Computed values

MACE-MPA-0 (machine-learned potential) predicts that Mg8S4Se3Te (space group P3m1) has a bulk modulus of 49 GPa.
r²SCAN gives orthorhombic ZnSiN2 (space group Pna21) a volume of 10.3 Å³/atom.
WC predicts that a sheet of Bi₂Sb₂SeTe₅ (+3% uniaxial strain along the shortest lattice vector) has a theoretical band gap of 0.54 eV.
MACE-MPA-0 (machine-learned potential) gives InAl3P2As2 (space group Pmm2) (-0.8% uniaxial strain along [100]) a volume of 23.2 Å³/atom.
HSE06@PBE predicts that monoclinic Ag₅LaBa₂Se₆ (space group No. 12) (fixed Ba₂LaAg₅S₆ cell) has a theoretical smallest direct gap of 2.194 eV.
DFT-LDA predicts that orthorhombic Sn₈AuPd (space group No. 21) (-3% strain applied along the [010] axis) has a density of states within about 0.2 eV of the Fermi level of 0.362 states/eV per atom, an energy relative to the unstrained cell of 4.968 meV/atom and a uniaxial stress, positive in tension of -2.310 GPa.
optB88-vdW gives monoclinic Ti₂ZrPb₃O₉ (space group No. 6) ((001) plane strained biaxially by +1.5%) a theoretical smallest direct gap of 2.287 eV.
GGA-PBEsol predicts that GeSn2SiO8 (space group Cmm2) has a hole mass (harmonic mean over directions) of 1.470 m_e.
LAK gives orthorhombic Ti₄Si₃Ge (space group No. 65) a density of states within about 0.2 eV of the Fermi level of 0.474 states/eV per atom.
In experiments on KNO3 (R3m), the volume is 15.92 Å³/atom (diffraction). DFT-LDA gives gamma-KNO₃ (remark: doubtful: it relaxed to a cell whose proportions differ from the given one's by over 8%) a volume of 13.2 Å³/atom.
rSCAN gives hexagonal AlGaCr₄C₂ (space group No. 187) ((0001) plane strained biaxially by -1%) a theoretical band gap of 0.00 eV.
GGA-PBE predicts that Pb2GeTe3 (space group P3m1) has a theoretical band gap of 0.47 eV.